{"formula": "WSb2O6", "sg": "No. 7", "xc": "HSE06", "V/N [Å³/atom]": 14.5, "lab value": "WSb2O6 (P-1): volume 14.04 Å³/atom (295 K, diffraction)"}
{"formula": "CrVO4-type AlPO4", "xc": "r2SCAN0", "calculated minimum vertical gap between the valence and conduction bands [eV]": 8.91, "crystallographic density D_x [g/cm3]": 3.56, "E_compound − E_competing phases [meV per atom]": 59, "lab value": "AlPO4 (berlinite, P3121): density 2.64 g/cm³"}
{"formula": "β-SrBr2", "sg": "No. 225", "xc": "r2SCAN+rVV10", "formation enthalpy [eV atom⁻¹]": -2.41, "lab value": "SrBr2 (P4/n): formation enthalpy -171.7 kcal/mol, or -2.482 eV/atom (298 K)"}
{"formula": "platinum boride PtB", "sg": "No. 139", "xc": "PBE", "modulus of rigidity [GPa]": 72, "Young's modulus of elasticity [GPa]": 192}
{"formula": "MnRhZn", "sg": "I4mm", "xc": "r2SCAN", "net spin moment [μB/atom]": 0.00}
{"formula": "NH4HPI3", "sg": "No. 2", "xc": "r2SCAN", "V/N [Å³/atom]": 22.8}
{"formula": "PbCo2H3P3O9", "sg": "No. 160", "xc": "r2SCAN+U", "maximum atomic magnetic moment μ_max [Bohr magnetons]": 2.64, "magnetisation μ_0M [T]": 0.00, "energy of the lowest non-ferromagnetic order relative to the ferromagnetic state [meV per magnetic atom]": -3}
{"formula": "cesium sodium mercury telluride CsNaHgTe2", "sg": "No. 119", "xc": "r2SCAN", "calculated energy gap [eV]": 0.80}
{"formula": "Be3BN3", "sg": "No. 185", "xc": "PBE", "net spin moment [μB/atom]": 0.00}
{"formula": "lead oxide PbO2", "sg": "No. 62", "xc": "r2SCAN+rVV10", "incompressibility [GPa]": 52, "lab value": "bulk modulus 225 GPa (PbCl2 type)"}
{"formula": "chromium rhenium oxide CrReO5", "sg": "No. 15", "xc": "r2SCAN+rVV10", "maximum atomic magnetic moment μ_max [Bohr magnetons]": 2.12, "magnetisation μ_0M [T]": 0.36, "absolute spin polarisation at the Fermi level [%]": 100, "energy of the lowest non-ferromagnetic order relative to the ferromagnetic state [meV per magnetic atom]": 15}
{"formula": "Cs4AsI", "sg": "No. 26", "xc": "r2SCAN+rVV10", "crystallographic density D_x [g/cm3]": 4.16, "cohesive energy E_c [eV atom⁻¹]": 2.14}
{"formula": "anti-Ruddlesden–Popper Ca4As2O", "case": "gap: HSE06, wavelength: 589, thickness: 500", "xc": "r2SCAN", "calculated Kane energy E_P of the lowest direct interband transition [eV]": 4.29}
{"formula": "CrHfS2", "sg": "Cmcm", "xc": "r2SCAN", "formation enthalpy [eV atom⁻¹]": -1.27}
{"formula": "titanium iron ruthenium boride Ti2FeRuB2", "sg": "No. 31", "xc": "PBEsol", "net spin moment [μB/atom]": 0.00}
{"formula": "Rh5Be4Ge", "sg": "C2/m", "case": "ion: Be, by: vacancy, directions: 1", "xc": "a learned potential (on structures that it relaxed and DFT didn't)", "vacancy-mediated Be migration barrier (MLIP) [eV]": 1.66}
{"formula": "intermetallic EuAg4Al", "sg": "No. 187", "xc": "r2SCAN", "crystallographic density D_x [g/cm3]": 8.09, "E_compound − E_competing phases [meV per atom]": 45, "cohesive energy E_c [eV atom⁻¹]": 3.06, "Fermi-level density of states [per eV per atom]": 0.46}
{"formula": "BaFe2(PO4)2", "sg": "P1", "xc": "r2SCAN+U", "formation enthalpy [eV atom⁻¹]": -2.53}
{"formula": "YNaAsBr", "sg": "No. 123", "xc": "r2SCAN", "crystallographic density D_x [g/cm3]": 4.38, "E_compound − E_competing phases [meV per atom]": 35, "cohesive energy E_c [eV atom⁻¹]": 4.13, "Fermi-level density of states [per eV per atom]": 0.02}
{"formula": "Rb3GdF6", "sg": "P21/c", "xc": "r2SCAN+rVV10", "crystallographic density D_x [g/cm3]": 4.23, "E_compound − E_competing phases [meV per atom]": 35, "cohesive energy E_c [eV atom⁻¹]": 4.75}
{"formula": "cerium indium nitride Ce3InN", "sg": "No. 221", "xc": "PBE", "maximum atomic magnetic moment μ_max [Bohr magnetons]": 0.65, "magnetisation μ_0M [T]": 0.23, "absolute spin polarisation at the Fermi level [%]": 25, "energy of the lowest non-ferromagnetic order relative to the ferromagnetic state [meV per magnetic atom]": 25}
{"formula": "Lu4N2S3", "sg": "C2/m", "xc": "r2SCAN", "formation enthalpy [eV atom⁻¹]": -2.20}
{"formula": "ScHS", "sg": "No. 187", "xc": "the RPA on formation and cohesion (on PBE's orbitals)", "RPA formation energy [eV atom⁻¹]": -1.53, "atomisation energy per atom within the random phase approximation (RPA) [eV atom⁻¹]": 4.43}
{"formula": "Sr2CuSbO6", "sg": "I4/m", "xc": "r2SCAN", "crystallographic density D_x [g/cm3]": 6.21, "cohesive energy E_c [eV atom⁻¹]": 4.76}
{"formula": "intermetallic NaCdPb2", "sg": "No. 123", "xc": "r2SCAN", "formation enthalpy [eV atom⁻¹]": -0.12}
{"formula": "ordered K1.5Na0.5S", "sg": "No. 72", "xc": "HSEsol", "net spin moment [μB/atom]": 0.00}
{"formula": "infinite-layer FeSrO2", "case": "double counting: following, kelvin: 600", "xc": "PBEsol+DMFT at 600 K, paramagnetic", "paramagnetic bandgap E_g calculated with DMFT [eV]": 1.1, "largest long-time local moment (z component, paramagnetic DMFT) [Bohr magnetons]": 3.8, "largest single-axis instantaneous local moment from dynamical mean-field theory [Bohr magnetons]": 3.85}
{"formula": "VOF", "sg": "No. 14", "xc": "r2SCAN+rVV10", "remark": "the magnetic order is undecided", "maximum atomic magnetic moment μ_max [Bohr magnetons]": 1.52, "magnetisation μ_0M [T]": 0.72, "absolute spin polarisation at the Fermi level [%]": 100, "energy of the lowest non-ferromagnetic order relative to the ferromagnetic state [meV per magnetic atom]": 4}
{"formula": "sodium lead iron oxide NaPbFe2O6", "sg": "No. 225", "case": "transition: Curie", "xc": "r2SCAN linear response", "T_C^MFA (linear response) [K]": 869, "paramagnetic Curie temperature θ_p from linear-response theory [K]": 869, "linear-response magnon bandwidth W [meV]": 246}
{"formula": "Cs2TeCl4F2", "sg": "No. 139", "xc": "r2SCAN+rVV10", "V/N [Å³/atom]": 28.9}
{"formula": "Os2CeB2C", "sg": "No. 139", "xc": "r2SCAN", "crystallographic density D_x [g/cm3]": 12.03, "E_compound − E_competing phases [meV per atom]": 117, "cohesive energy E_c [eV atom⁻¹]": 7.03, "Fermi-level density of states [per eV per atom]": 0.58}
{"formula": "intermetallic PdSn", "sg": "No. 198", "xc": "r2SCAN", "crystallographic density D_x [g/cm3]": 9.99, "cohesive energy E_c [eV atom⁻¹]": 4.04, "Fermi-level density of states [per eV per atom]": 0.166}